First-principles data

monoclinic La₆Zn₂O₁₂ in Cm was studied in DFT-r2SCAN, where its volume equals 16 Å³/atom. Within DFT-HSE06, monoclinic LiLaC₂O₆ in C2/c is found to have a theoretical band gap of 7.0 eV. Within r2SCAN+rVV10, a (100)-oriented cubic ordered Hg₀.₂₅Cd₀.₇₅Se surface in P4̄3m is found to have a surface energy of 0.4 J/m2. Within DFT-r2SCAN, a (001)-oriented monoclinic Mn₃Ge₅Br₁₆ surface in C2/m is found to have an ionization energy of 6.6 eV. Within DFT-r2SCAN, CrPt11Ge24 in P2/m is found to have an energy of formation of -0.3 eV/atom. rhombohedral HgCaO₂ in R3̄m was studied in r2SCAN+rVV10, where its volume equals 14 Å³/atom. Within RPBE, the (0001) surface of Ba2Au7Ga12 in P-3 (remark: relaxed again to a volume 8% larger than its try's) is found to have an adsorption energy of H by RPBE of 0.277 eV. Ga2Al4O8(O2) in Pnnm was studied in G0W0 from r2SCAN, before the exciton, where its theoretical band gap by G0W0, before the exciton equals 6.98 eV. The (110) surface of LiY2Si2 in P4/mbm was studied in DFT-r2SCAN, where its surface energy equals 1.2 J/m2. fergusonite LaNbO4 in C2/c was studied in r2SCAN+U, where its shear modulus equals 39 GPa and its Young's modulus equals 104 GPa. Within DFT-r2SCAN, a (123̄1)-oriented hexagonal Co₁₂Ce₂P₇ surface in P6̄ is found to have an adsorption energy of whole H2 in r2SCAN of -0.55 eV. Within DFT-r2SCAN, hexagonal Lu₃Sm in P6₃/mmc (remark: 4f levels left out) is found to have a theoretical band gap of 0.0 eV. Within DFT-r2SCAN, PrMnSi in P4/nmm (remark: 4f moments left out) is found to have a largest atomic moment of 3.62 μB, a magnetisation of 0.00 T, a size of the spin polarisation at Fermi level of 0.00 % and a lead of parallel spins over the best other order of -117 meV per magnetic atom. Experiment gives PrMnSi (Pmmn) an ordered moment of 2.86 μB (for Mn, 2 K, neutron powder diffraction). a (110)-oriented cubic CuMoTi₂ surface in Fm3̄m (slab: large) was studied in the study of adsorption in BEEF-vdW (on RPBE's structures), where its spread of the adsorption energy of CO over BEEF-vdW's ensemble equals 0.20 eV. Within the study of adsorption in HSE06+D4 (starting from r2SCAN's structures), a (100)-oriented tetragonal AlInBaTe₄ surface in P4/nbm is found to have an adsorption energy of H by HSE06+D4 of 1.35 eV. a (041)-oriented orthorhombic Ni₂Sc₃Si₃ surface in Cmcm (spin-restricted) was studied in DFT-r2SCAN, where its work function equals 3.5 eV. Within DFT-r2SCAN, triclinic LiNdSe₂O₈ in P1̄ is found to have a volume of 14 Å³/atom. Within the study of doping limits (r2SCAN, against HSE06's band edges), CaGa2Te4 in Cccm is found to have a n-type doping limit below the conduction-band bottom of -0.18 eV and a p-type doping limit above the valence-band top of 0.07 eV. rock-salt SrTe in Fm-3m was studied in DFT-HSE06, where its theoretical least direct gap equals 3.27 eV and its theoretical band gap with spin-orbit coupling equals 2.15 eV. Experiment gives it a smallest direct gap of 3.6 eV (optical spectroscopy). tetragonal ordered BeSn₀.₅Ge₀.₅P₂ in I4̄ was studied in a search for surface states (r2SCAN) (remark: may differ on a face or cut of like energy), where its theoretical semilocal surface band gap equals 0.60 eV. Within DFT-r2SCAN, DyNi3As2 in C2/m is found to have an energy of formation of -0.8 eV/atom. monoclinic Bi₂Se₃O₁₀ in C2/c was studied in derived from HSE06, and from the study of self-trapping (r2SCAN, with the carrier's self-interaction removed), with any spin-orbit correction, where its theoretical band gap, with any spin-orbit shift, less the depth of the self-trapped electron's level equals 0.62 eV. SrZn2O3 in Pnma was studied in DFT-r2SCAN, where its bulk modulus equals 111 GPa. trigonal Ca₂H₃Br in P3̄m1 was studied in DD-r2SCANH with spin-orbit coupling, where its excess of the least direct gap over the band gap by DD-r2SCANH equals 0.29 eV. Within r2SCANh, monoclinic SnBaO₂ in P2₁/c is found to have a theoretical least direct gap of 2.31 eV, a theoretical band gap with spin-orbit coupling of 2.30 eV, a density of 6.07 g/cm³ and an energy above competing phases of 99 meV/atom. Within r2SCAN+rVV10, melilite-type CdBa₂Ge₂O₇ is found to have a shear modulus of 28 GPa and a Young's modulus of 75 GPa. Within HSEsol, tetragonal LiKTe in P4/nmm is found to have a theoretical band gap of 3.3 eV. Within DFT-HSE06, Ba2ZnMoO6 in Fm-3m is found to have a theoretical least direct gap of 3.68 eV and a theoretical band gap with spin-orbit coupling of 3.62 eV. Within DFT (LDA), hexagonal Sn₃NiHf₅ in P6₃/mcm is found to have a net moment of 0.0 μB/atom. Within DFT-r2SCAN, tetragonal InTc₂Hf₃ in P4/mmm is found to have a shear modulus of 74 GPa and a Young's modulus of 192 GPa. Within DFT-r2SCAN, the (101) surface of Mn3Ga4 in C2/m is found to have a surface energy of 1.1 J/m2. Within DFT-r2SCAN, Nb12GaAl3 in Pmmm is found to have an energy of formation of -0.2 eV/atom.